According to DFT (LDA), ordered InP₀.₅Sb₀.₅ (space group No. 12) (remark: without LO-TO splitting) has a highest optical phonon frequency at Γ of 188 cm-1.
At the DFT (r2SCAN) level, InAl2P2As (space group Cm) (remark: without LO-TO splitting) shows a highest optical phonon frequency at Γ of 440 cm-1.
According to DFT (r2SCAN), CrFeCoSi (space group No. 216) (remark: without LO-TO splitting) has a highest optical phonon frequency at Γ of 337 cm-1.
At the PET-OMat-S (machine-learned potential) level, Y₆Co₄NiPd (space group No. 139) (under uniaxial strain of -1.2% in the [100] direction) (remark: without LO-TO splitting) shows a highest optical phonon frequency at Γ of 194 cm-1.
According to DFT (r2SCAN), ordered Ba₀.₅Sr₀.₅MoO₄ (space group No. 6) (ε_biax = +0.8% in the (100) plane) (remark: without LO-TO splitting) has a highest optical phonon frequency at Γ of 923 cm-1. Experimentally, unstrained Ba0.5Sr0.5MoO4 (alloy, I41/a) has a highest zone-centre phonon of 892 cm⁻¹ (FT-Raman).
According to DFT (PBEsol), SnZrI₆ (space group No. 148) (remark: without LO-TO splitting) has a highest optical phonon frequency at Γ of 161 cm-1.
At the GFN1-xTB (tight binding) level, In₆NP₅ (space group No. 25) (remark: without LO-TO splitting) shows a highest optical phonon frequency at Γ of 405 cm-1.
According to DFT (r2SCAN), CsCl₂ (space group No. 12) (remark: without LO-TO splitting) has a highest optical phonon frequency at Γ of 341 cm-1.
At the DFT (PBEsol) level, CaF2-type NiSi₂ (under uniaxial strain of +2% in the [110] direction) (remark: without LO-TO splitting) shows a highest optical phonon frequency at Γ of 346 cm-1.
According to DFT (PBEsol), TiTaWPt (space group No. 216) (remark: without LO-TO splitting) has a highest optical phonon frequency at Γ of 235 cm-1.
According to hybrid DFT (HSE06), ordered Mg₀.₄Cd₀.₄Zn₀.₂Te (space group No. 160) (remark: without LO-TO splitting) has a highest optical phonon frequency at Γ of 279 cm-1.
According to DFT (r2SCAN), InAl3Ga3P4Sb3 (space group Cm) (-3% biaxial strain in the (001) plane) (remark: without LO-TO splitting) has a highest optical phonon frequency at Γ of 451 cm-1.
According to DFT (r2SCAN), In₂AlBN₄ (space group No. 38) (remark: without LO-TO splitting) has a highest optical phonon frequency at Γ of 785 cm-1.
According to DFT (PBEsol), MgSeO₄ (space group No. 82) (ε_biax = +1.5% in the (001) plane) (remark: without LO-TO splitting) has a highest optical phonon frequency at Γ of 886 cm-1.
According to hybrid DFT (HSE06), Mo₂CrMn₃ (space group No. 166) (ε_biax = +0.5% in the (0001) plane) (remark: without LO-TO splitting) has a highest optical phonon frequency at Γ of 329 cm-1.
According to PET-MAD-S 1.6 (machine-learned potential), HgGaSbTe (space group No. 160) (remark: without LO-TO splitting) has a highest optical phonon frequency at Γ of 204 cm-1.